Computed values

TiSiO₄ in Cmmm, orthorhombic, under biaxial strain of +3% in the (001) plane by LDA → volume 9 Å³ per atom
rhombohedral Sb₂Se₃ by r2SCAN+rVV10 → volume 27 Å³ per atom [observed: Sb2Se3 (Pnma): volume = 27.09 Å³/atom (diffraction)]
SrScIr4 in F-43m, +1.5% biaxial strain in the (001) plane by GGA-PBEsol → volume 18 Å³ per atom
CdS in P6₃mc, hexagonal by CHGNet 0.3.0 (machine-learned potential) → volume 26 Å³ per atom [observed: CdS (F-43m): volume = 24.81 Å³/atom (diffraction)]
Ni₂CuIn₃ in Cmmm, orthorhombic by PET-OMat-S (machine-learned potential) → volume 18 Å³ per atom
CoNiAl₂ in P4/mmm, tetragonal by MEAM (force field) → volume 12 Å³ per atom
KLiSnN2 in P-4m2, -1% biaxial strain in the (100) plane by GGA-PBEsol → volume 17 Å³ per atom
V₅P₄Br₄ in Cm, monoclinic, under biaxial strain of +1% in the (001) plane by MACE-MPA-0 (machine-learned potential) → volume 20 Å³ per atom
Pb₂SnTiO₆ in P4mm, tetragonal by MACE-MPA-0 (machine-learned potential) → volume 14 Å³ per atom
AlWMo₂ in P2/m, monoclinic, under biaxial strain of +0.8% in the (100) plane by GGA-PBEsol → volume 15 Å³ per atom
Sc3InN4 in C2/m by SevenNet-l3i5 (machine-learned potential) → volume 12 Å³ per atom
Al₂Se₂Te in R3̄m, rhombohedral by r2SCAN+D3(BJ) → volume 23 Å³ per atom
Cs₄Au₆S₅ in P31m, trigonal by PET-OMat-S+D3(BJ) (machine-learned potential) → volume 32 Å³ per atom [observed: volume = 32.04 Å³/atom (diffraction)]
ordered Cd₀.₅Hg₀.₅S in R3m, rhombohedral by WC → volume 25 Å³ per atom
ordered In₀.₅Ga₀.₅AlO₃ in R3, rhombohedral, under biaxial strain of +1.5% in the (0001) plane by GGA-PBEsol → volume 10 Å³ per atom
ordered Hg₀.₅Zn₀.₅Se₀.₂₅Te₀.₇₅ in Pm, monoclinic, under biaxial strain of -1% in the (001) plane by Stillinger-Weber (force field) → volume 29 Å³ per atom
ordered Ba₀.₅Sr₀.₅TiO₃ in Fm3̄m, cubic by GGA-PBE → volume 13 Å³ per atom
WMoRuO₉ in P4mm, tetragonal, under biaxial strain of +2% in the (110) plane by GGA-PBEsol → volume 14 Å³ per atom
cubic ZrN, under biaxial strain of -0.75% in the (001) plane by PET-MAD-S 1.6 (machine-learned potential) → volume 12 Å³ per atom [observed: unstrained ZrN (Fm-3m): volume = 11.99 Å³/atom (diffraction)]
Sc₂AlN₃ in P3̄m1, trigonal, -1.2% axial strain in the [0001] direction by SevenNet-0 (machine-learned potential) → volume 10 Å³ per atom
Zr₅Sn₃ in P6₃/mcm, hexagonal by PET-OMat-S (machine-learned potential) → volume 23 Å³ per atom
Ga4TeSeS2 in R3m by PBE+D3(BJ) → volume 24 Å³ per atom
ordered Mg₀.₅Zn₀.₅S₀.₅Se₀.₅ in P3m1, trigonal by PET-OMAD-S (machine-learned potential) → volume 22 Å³ per atom
Pb2SiGe3 in Cm, +3.6% uniaxial strain along [001] by GGA-PBEsol → volume 28 Å³ per atom
HfRuTiN₃ in Imm2, orthorhombic by SevenNet-0 (machine-learned potential) → volume 11 Å³ per atom
TiNbRu₄IrAl₃ in Amm2, orthorhombic, under biaxial strain of -2.25% in the (100) plane by r²SCAN → volume 14 Å³ per atom
ordered InSb₀.₇₅P₀.₂₅ in P4̄3m, cubic, +1.5% axial strain in the [110] direction by AM05 → volume 33 Å³ per atom
ordered W₀.₅Mo₀.₅S₁.₅Se₀.₅ in P3m1, trigonal, under biaxial strain of +1.5% in the (0001) plane by PBE+D3(BJ) → volume 18 Å³ per atom
AlCu in P4/mmm, tetragonal, -0.75% axial strain in the [110] direction by r²SCAN (remark: doubtful: it relaxed to a cell whose proportions differ from the given one's by over 8%) → volume 13 Å³ per atom [observed: unstrained AlCu (C2/m): volume = 14.03 Å³/atom (diffraction)]
ordered Cd₀.₇₅Zn₀.₂₅Se₀.₅Te₀.₅ in Cm, monoclinic, -3% axial strain in the [001] direction by Stillinger-Weber (force field) → volume 29 Å³ per atom
NiWO₄ in P2/c, monoclinic, +1.2% axial strain in the [100] direction by GGA-PBE → volume 11 Å³ per atom [observed: unstrained NiWO4 (P2/c): volume = 10.65 Å³/atom (diffraction)]
BaHfAu₄Al₄ in P4mm, tetragonal by GGA-PBE → volume 21 Å³ per atom